Calculated properties

NaLaHf2O6 (P4/mmm); MACE-MPA-0 (machine-learned potential); lowest zone-center optical phonon frequency (negative if imaginary): -71.80 cm⁻¹
BaSrZrTiO6 (P4/nmm); MACE-MPA-0 (machine-learned potential); V/N: 13.8 Å^3/atom
Chevrel phase LuMo6S8, under biaxial strain of +2.4% in the (0001) plane, other dimensions fixed; LDA; average nearest-neighbor distance: 2.419 angstrom; smallest first-neighbour distance of sulfur: 2.394 angstrom; distance from S to its farthest first-shell neighbor: 2.619 angstrom
HfV3Si4 (Pm); GGA-PBEsol (remark: doubtful: it includes the strain energy of another functional's geometry); enthalpy of formation: -0.52 eV atom⁻¹
HfTiO4 (P-4m2); r²SCAN; enthalpy of formation: -3.50 eV atom⁻¹; vs measured: HfTiO4 (orthorhombic alpha-PbO2 type, disordered, Pbcn): formation enthalpy = -3.513 eV/atom (powder, 298 K, oxide-melt solution calorimetry with tabulated oxide enthalpies)
Ge2SnSe2Te (Imm2), +3% shear strain between [001] and [100]; PET-OMAD-S (machine-learned potential); strain energy: 3.453 meV per atom; τ_shear: 1.461 GPa
RhGe (Pm-3m); PW91; V/N: 14.7 Å^3/atom; vs measured: RhGe (Pnma): volume = 15.01 Å³/atom (diffraction)
CaMgAsI (Pmm2), (001) in-plane biaxial strain of +1%; PET-OMat-S+D3(BJ) (machine-learned potential) (remark: without LO-TO splitting); highest optical phonon frequency at Γ: 336 cm⁻¹
TaTi2C2Si (P3m1); rev-vdW-DF2; theoretical bandgap: 0.00 eV
Ti3VO8 (C2/m), (100) in-plane biaxial strain of +1.5%; LAK; magnetization M: 0.08 μB per atom
CdZnBr4, two-dimensional structure; HSE06; CBM depth below vacuum: 3.47 eV
AgCo (R-3m); GGA-PBEsol; DOS within ~0.2 eV of EF: 1.099 states/eV per atom; average band velocity magnitude at EF: 3.314 10⁵ m/s; spin polarisation near the Fermi level: -73.04 %; highest spin moment of any atom: 1.839 Bohr magnetons
B1 LaSe; GGA-PBE; bulk elastic modulus: 69 GPa; vs measured: bulk modulus = 74 GPa (powder, synchrotron X-ray diffraction in a diamond anvil cell)
LiAgF2 (R-3m), ε = -3% along [1-100], all other strain components zero; PBE+D3(BJ); average electron effective mass: 1.05 m₀
Pb2ZrSnO6 (R3m), -2.25% uniaxial strain along [0001], other dimensions held; HSE06@PBE; theoretical bandgap: 4.43 eV
delta-TiH2 (Fm-3m), -1.2% uniaxial strain along [111]; GGA-PBEsol; V/N: 7.0 Å^3/atom; vs measured: unstrained TiH2 (Fm-3m): volume = 7.25 Å³/atom (diffraction)
PbGeSi4 (P3m1); rSCAN (remark: doubtful); DOS within ~0.2 eV of EF: 0.065 states/eV per atom
HfTiZr2O8 (I-42m), (001) in-plane biaxial strain of +2.25%; GGA-PBEsol; lowest zone-center optical phonon frequency (negative if imaginary): 82.26 cm⁻¹; ε∞ (isotropic average): 5.708; isotropically averaged refractive index n(λ → ∞): 2.389; optical birefringence (extraordinary minus ordinary): -0.187
Ta3NiSi4 (Pm), -3% biaxial strain in the (001) plane; GGA-PBEsol; strain energy: 17.29 meV per atom; average in-plane normal stress (+ tensile, − compressive): -6.776 GPa
simple cubic Bi (Pm-3m); GGA-PBE; mass density: 9.901 g/cm3; average nearest-neighbor distance: 3.273 angstrom; a-axis lattice constant: 3.273 angstrom; mean Bi-site bond distance (CN = 6): 3.273 angstrom; vs measured: Bi (phase not stated): density = 9.8 g/cm³ (solid phase)
Pt4GeSi3 (Pm), -1.2% strain applied along the [100] axis; PET-OMat-S (machine-learned potential); V/N: 15.7 Å^3/atom
InSbSe2Te, two-dimensional structure, cell parameters taken from BiSbSe2Te; PET-OMat-S+D3(BJ) (machine-learned potential) (remark: without LO-TO splitting); highest optical phonon frequency at Γ: 182 cm⁻¹
SnCuO2, sheet, +4.5% uniaxial strain in its plane, at right angles to a shortest lattice vector, other dimensions held; LDA (remark: doubtful); DOS within ~0.2 eV of EF: 0.417 states/eV per atom
Hf3Ge3N8 (R3); PBE0@PBE; theoretical bandgap: 4.18 eV